[HSE06] orthorhombic AuPd₂Ca₃ (#65), (010) facet, 7.4 Å slab (remark: doubtful: it includes the strain energy of another functional's geometry): specific surface energy = 0.73 J/m^2
[PBEsol+DMFT] Ta7NbC8 (R-3m), Cl substituting for C (site 1 of 4), 12.5% Cl: largest screened d-shell local moment in the paramagnetic phase = 0.000 Bohr magnetons, maximum equal-time d-shell moment = 1.665 Bohr magnetons
[SCAN] CV2 (P-3m1): mean density of states in a window of roughly ±0.4 eV centred on E_F = 0.519 states/eV per atom
[HSE06] RbScGeCl6 (P312), (11-20) surface, 6.7 Å film: calculated smallest direct gap = 4.786 eV
[PBEsol] tetragonal In₆ZnY (#123), tin on the indium site (Sn_{In}) (site 1 of 2), site fraction 1/24: substitution energy = -0.12 eV
[PBEsol] InGa5Sb6 (P1), neutral Sb vacancy (site 2 of 6), 24-atom cell: mean outward relaxation of the nearest neighbours around the defect = -0.419 angstrom, maximum atomic displacement in the host lattice = 1.429 angstrom
[PBEsol] cubic PdTi₆Sb (#200): mean density of states in a window of roughly ±0.4 eV centred on E_F = 1.144 states/eV per atom, G_Hill = 64.56 GPa, Young's modulus (Voigt–Reuss–Hill average) = 167.5 GPa, C11 = 237.4 GPa, C12 = 87.71 GPa, C44 = 58.48 GPa
[PBEsol] tetragonal SnAuPd (#107), copper on the gold site (Cu_{Au}), site fraction 1/9: mean density of states in a window of roughly ±0.4 eV centred on E_F = 0.362 states/eV per atom
[r²SCAN+D3(BJ)] LaHBr2 (P63/mmc), sheet, 2 layers: calculated smallest direct gap = 4.350 eV
[r2SCAN] tetragonal Ti₅Te₄ (#87), (110) facet, 14.3 Å slab: mean density of states in a window of roughly ±0.2 eV centred on E_F = 0.743 states/eV per atom
[HSE06] tetragonal SnIn₃Ni₄Cu₈ (#107): mean density of states in a window of roughly ±0.4 eV centred on E_F = 0.325 states/eV per atom
[r2SCAN] monoclinic W₂N₃ (#8), molybdenum on the tungsten site (Mo_{W}) (site 1 of 3), site fraction 1/12: unit cell dimension a = 4.990 angstrom, unit-cell parameter b = 8.588 angstrom, cell length c = 5.336 angstrom, average nearest-neighbor distance at the 6-coordinate dopant site = 2.081 angstrom, change in cell volume per atom = -0.154 %
[PBEsol] Y8GaTe4S3 (R-3m), neutral N interstitial, 32-atom cell: mean density of states in a window of roughly ±0.4 eV centred on E_F = 0.377 states/eV per atom
[PBEsol] hexagonal PtV₃Zr₂ (#194): C33 = 311.4 GPa, C44 = 77.81 GPa, ν_VRH = 0.322, isotropic aggregate V_P = 5.558 km s⁻¹, transverse elastic wave velocity in the polycrystal = 2.851 km s⁻¹, Debye temperature Θ_D from the average sound velocity = 376.0 K
[WC] triclinic Hf₃Te (#1), selenium on the tellurium site (Se_{Te}), site fraction 1/8 (remark: doubtful: it includes the strain energy of another functional's geometry): substitution energy = -0.83 eV
[PBEsol] tetragonal Cu₃Ag₂ (#84), neutral copper-site vacancy (V_{Cu}) (next to 4 Ag and 8 Cu), in the silver-rich limit, using a cell of 30 atoms: formation enthalpy = 1.13 eV
[r²SCAN+D4+SOC] InAl2As2Sb (I-4m2), (100) surface, 4.2 Å film: specific surface energy = 0.64 J/m^2
[r²SCAN+rVV10] rhombohedral HgK₂Rb₂P₂ (#166), indium on the mercury site (In_{Hg}), site fraction 1/4 (remark: doubtful): cell spin magnetic moment = 0.500 Bohr magnetons, largest on-site spin moment = 0.030 Bohr magnetons
[HSE06] hexagonal MoTe₂, tin on the molybdenum site (Sn_{Mo}), site fraction 1/8: calculated energy gap between occupied and unoccupied states = 0.000 eV, cell spin magnetic moment = 0.000 Bohr magnetons, largest on-site spin moment = 0.000 Bohr magnetons
[LDA] PtFe₂, (001) film, film thickness ~11 Å: mean density of states in a window of roughly ±0.2 eV centred on E_F = 1.123 states/eV per atom, spin polarization ratio near the Fermi energy = -41.77 %, largest on-site spin moment = 2.959 Bohr magnetons
[r2SCAN] ZrPd5Ga (P4/mmm), neutral Pd-on-Ga antisite, 28-atom cell: mean density of states in a window of roughly ±0.4 eV centred on E_F = 0.414 states/eV per atom
[PBEsol+D3] tetragonal InBa₃Se₄Cl (#140), neutral barium-site vacancy (V_{Ba}) (9-fold site), supercell of 36 atoms (remark: doubtful: the moment doesn't fit the electron count, so bands are partly filled on this k-mesh): cell spin magnetic moment = 0.824 Bohr magnetons, largest on-site spin moment = 0.087 Bohr magnetons
[HSE06] cubic SnCa₁₂Si₃O₄ (#229): calculated band-gap energy = 0.47 eV
[r2SCAN] orthorhombic Mo₁₅W (#65), neutral molybdenum-site vacancy (V_{Mo}) (site 1 of 7), in the tungsten-rich limit, using a cell of 32 atoms: formation enthalpy = 3.24 eV
[r2SCAN] AlB2-type ZrB2 (P6/mmm), Au substituting for Zr, 1 in 8: substitution energy = 6.59 eV
[HISS] tetragonal AgAu₂Mg₂ (#127), (100) facet, 11.2 Å slab: work function Φ = 3.90 eV
[r2SCAN] tetragonal Ga₅In₃Sb₈ (#115), cadmium on the indium site (Cd_{In}) (site 2 of 2), site fraction 1/6: unit cell dimension a = 8.857 angstrom, cell length c = 6.317 angstrom, average nearest-neighbor distance at the 4-coordinate dopant site = 2.768 angstrom, change in cell volume per atom = -0.406 %
[rMS-RPBEl] monoclinic Ga₈Ag₃Y₃ (#12), lutetium on the yttrium site (Lu_{Y}) (17-fold site), site fraction 1/6: mean density of states in a window of roughly ±0.4 eV centred on E_F = 0.279 states/eV per atom
[HISS] rhombohedral CdI₂ (#166), sheet, 4 layers thick: calculated smallest direct gap = 3.876 eV, hole conductivity effective mass (directional harmonic mean) = 0.838 m0; vs lab value: CdI2 (P63mc): smallest direct gap = 3.8 eV (at an unstated temperature, by optical reflectivity, on a single crystal)
[r2SCAN] Th2Al2C3 (Pnnm), Zr substituting for Th, 1 in 8: substitution energy = 0.49 eV
[MS2] alpha-TeO2 (P41212): calculated widest gap in the density of states around E_F = 3.157 eV, calculated energy gap between occupied and unoccupied states = 3.157 eV; vs lab value: optical gap = 3.75 eV (α)
[PBEsol] tetragonal Ni₅Sc₄Sr (#123), (110) facet, 9.0 Å slab: work function Φ = 3.14 eV